Simulation summary

Experiment gives KTaO3 (Pm-3m) a smallest direct gap of 4.35 eV (single crystal, spectroscopic ellipsometry) and a band gap of 3.5 eV (n-type).
Q: What does HSE06 give for cubic perovskite KTaO3?
A: The calculated Eg (direct) is 4.24 eV, the calculated band-gap energy (incl. SOC) is 3.45 eV and the calculated minimum direct band gap with spin-orbit coupling is 4.03 eV.

Q: What does r2SCAN+rVV10 give for MgSnBr4 (space group P2/m, monoclinic)?
A: The calculated Eg (direct) is 3.29 eV and the calculated band-gap energy (incl. SOC) is 2.58 eV.

Q: What does HSE06 give for Tl2CeAcSe4 (space group P2/m, monoclinic)?
A: The calculated Eg (direct) is 2.36 eV.

Q: What does HSE06 give for La3CoO7 (space group Cmcm, orthorhombic)?
A: The calculated Eg (direct) is 0.47 eV.

Q: What does HSE06 give for Cu2OF2 (space group Fddd)?
A: The calculated Eg (direct) is 4.15 eV.

Q: What does HSE06 give for MgFeAl6Si2O12(BO3)2 (space group Pmc21, orthorhombic)?
A: The calculated Eg (direct) is 3.88 eV.

Task: estimate the HSE06 result for Tb3GaO6 (space group Cmc21) (remark: 4f levels left out).
Answer: calculated Eg (direct) 5.47 eV

Task: estimate the HSE06 result for NaSnBrF2 (space group P21/m, monoclinic).
Answer: calculated Eg (direct) 4.21 eV, calculated band-gap energy (incl. SOC) 4.09 eV and calculated minimum direct band gap with spin-orbit coupling 4.16 eV